First-principles data

crystal  space group  case  experiment  functional  computed smallest direct gap [eV]
SnBi2CaO6  R-3  +1.5% biaxial strain in the (0001) plane  -  HSE  4.144
AlB5P6  Cm  -1.6% uniaxial strain along [100]  -  GFN1-xTB (tight binding)  1.778
GeSi5N8  Pm  +1.5% biaxial strain in the (001) plane, other dimensions held  -  GFN1-xTB (tight binding)  3.785
Mg2SnSiO6  R3  -  -  r²SCAN  4.487
SnHfSe4  P-3m1  -  -  HSE06@PBE  1.688
Na3SbS3  R3c  -  -  GGA-PBEsol  2.563
Bi2Mg2Ca  P-3m1  -  -  HSE03  0.987
cubic cesium lead fluoride  Pm-3m  +1.5% biaxial strain in the (001) plane  -  GGA-PBE  2.995
GaAlN2  P3m1  +2.4% biaxial strain in the (0001) plane, other dimensions held  -  GGA-PBEsol  2.458
Zn3CaO4  Amm2  -2% biaxial strain in the (010) plane  -  HSE06@PBE  3.052
Sc2MgO4  Fd-3m  -  -  GGA-PBE  3.939
InAlP2  P-4m2  -  In0.5Al0.5P (zincblende random alloy, F-43m): smallest direct gap = 2.6 eV (film, low-temperature optical absorption)  GW (G₀W₀@PBE)  2.442